| formula | space group | system | expt. | method | remark | result |
|---|---|---|---|---|---|---|
| YAgSSe | #35 | - | - | DFT-r2SCAN | - | volume 23.2 Å³/atom |
| delafossite AgAlO2 | R-3m | - | - | DFT-PBEsol | - | static dielectric constant 10.8 |
| SrNiAu2 | #160 | - | - | DFT-r2SCAN | - | computed electronic band gap 0.00 eV |
| Mn2B | #140 | +1% biaxial strain in the (100) plane | - | DFT-HSE06 | without LO-TO splitting | highest phonon wavenumber at q = 0 (without LO–TO splitting) 629 1/cm |
| NaAuPbTe2 | P2/c | - | - | DFT-HSE06 | - | computed electronic band gap 1.54 eV |
| IrNiCu | #107 | at 10 GPa | - | DFT-PBEsol | - | volume 11.6 Å³/atom |
| TiNiGe | #62 | - | - | DFT-PBEsol | - | wavenumber of the lowest-lying optical phonon at the Brillouin zone centre (negative if imaginary) 111.6 1/cm |
| SrBaNI | #164 | - | - | DFT-HSE06 | - | computed direct band gap 2.005 eV |
| BaSr2Bi2 | #164 | - | - | DFT-PBEsol | - | E_form -0.93 eV atom⁻¹ |
| Ba2SrCaAg | #123 | - | - | vdW-DF-cx | - | E_form 0.04 eV atom⁻¹ |
| NaCu3O2 | #164 | - | - | DFT-HSE06 | doubtful: two programs disagree under PBEsol | lattice parameter c 4.230 Å |
| In3Al2As4Sb | #160 | - | - | PET-OMat-S (machine-learned potential) | - | GH 26.20 GPa; E_VRH 66.90 GPa; elastic constant C11 86.10 GPa; elastic constant C12 31.76 GPa; elastic constant C13 28.59 GPa; elastic constant C33 99.94 GPa |
| TaNb3N4O4 | Cm | - | - | DFT-PBEsol | - | K0 221 GPa |
| AgTeO3 | #11 | - | - | DFT-r2SCAN | - | wavenumber of the lowest-lying optical phonon at the Brillouin zone centre (negative if imaginary) 16.11 1/cm |
| BP | #136 | - | BP (zinc blende, F-43m): highest zone-centre phonon 794 cm⁻¹ (300 K, Raman scattering) | BLYP | without LO-TO splitting | highest phonon wavenumber at q = 0 (without LO–TO splitting) 815 1/cm |
| TiAuZnGa | #47 | - | - | DFT-HSE06 | - | K0 128 GPa |